AlB3N4 (Pm); GFN1-xTB (tight binding); volume 8.0 Å³ per atom
HfSc2O2 (Immm); PBEsol; volume 13.3 Å³ per atom
CoZr2 (I4/mmm); r2SCAN; volume 18.7 Å³ per atom; vs experiment: CoZr2 (I4/mcm): volume = 18.62 Å³/atom (diffraction)
BTe (R-3m); rev-vdW-DF2; volume 20.9 Å³ per atom
WCo (Pmma), +1.5% biaxial strain in the (001) plane; PET-MAD-S 1.6 (machine-learned potential); volume 13.1 Å³ per atom
zinc metavanadate (C2); PET-OMAD-S (machine-learned potential); volume 13.6 Å³ per atom; vs experiment: volume = 11.07 Å³/atom (diffraction)
Si3C (Pmn2_1), -1% biaxial strain in the (100) plane; PET-OMat-S (machine-learned potential); volume 14.7 Å³ per atom
ordered Ga0.75Al0.25P0.25As0.75 (Pmm2); PBEsol; volume 22.1 Å³ per atom
ordered Cd0.75Hg0.25TlCl (I-42m); PET-OMat-S (machine-learned potential); volume 32.0 Å³ per atom
AlAuS2 (C2/c), +1.5% biaxial strain in the (001) plane; PET-OMat-S (machine-learned potential); volume 19.7 Å³ per atom
TiIr2Ga (I4/mmm); r2SCAN+SOC; volume 14.3 Å³ per atom
TiPt2Cu (I4/mmm); EAM (force field); volume 14.4 Å³ per atom
Al3PtMg3Si2 (P-62m); PBEsol; volume 17.1 Å³ per atom
ordered AlAs0.5Sb0.5 (P-4m2), +1.2% biaxial strain in the (001) plane; PET-OMAD-S (machine-learned potential); volume 26.2 Å³ per atom
TaZrCN (Pmm2); LDA; volume 11.2 Å³ per atom
ordered Mg0.75Zn0.25O (P-6m2); PBEsol; volume 11.1 Å³ per atom
Zn4Hg2S5Se (R3m); r2SCAN; volume 22.1 Å³ per atom
ScBi2O4Br (P4/mmm); rMS-RPBEl; volume 17.0 Å³ per atom
Ga2Sc6O (Fm-3m); LDA; volume 17.3 Å³ per atom
kesterite-type CZTSe, +1% biaxial strain in the (100) plane; r2SCAN+rVV10; volume 22.9 Å³ per atom; vs experiment: unstrained Cu2ZnSnSe4 (I-42m): volume = 22.93 Å³/atom (diffraction)
ordered La3As1.5P0.5 (Cm); r2SCAN+D3(BJ)-ATM; volume 33.1 Å³ per atom
SnHf4C2Se (P-6m2); HSE06; volume 16.6 Å³ per atom
Co6TiZr2Sc3 (Cmmm); r2SCAN (remark: doubtful); volume 15.5 Å³ per atom
CuScSe2 (C2/m); r2SCAN; volume 20.8 Å³ per atom
SnSc2N3 (Immm); BEEF-vdW; volume 12.6 Å³ per atom
Al2RuNb (P4/mmm); revTPSS; volume 14.9 Å³ per atom
NbZrBa2O6 (Fm-3m), at 2 GPa; r2SCAN+SOC; volume 14.1 Å³ per atom
Al2Ru3Si (P4/mmm); r2SCAN; volume 12.9 Å³ per atom
Ga3AlTi2Lu (Fmm2); PET-OMAD-S (machine-learned potential); volume 16.9 Å³ per atom
copper indium sulfide (P3m1); PET-OMat-S+D3(BJ) (machine-learned potential); volume 20.9 Å³ per atom; vs experiment: CuInS2 (I-42d): volume = 21.04 Å³/atom (diffraction)
NiCrV4 (P4/mmm); HSE06; volume 12.2 Å³ per atom
SnRhTa (F-43m), +3% biaxial strain in the (001) plane; PET-MAD-S 1.6 (machine-learned potential); volume 20.1 Å³ per atom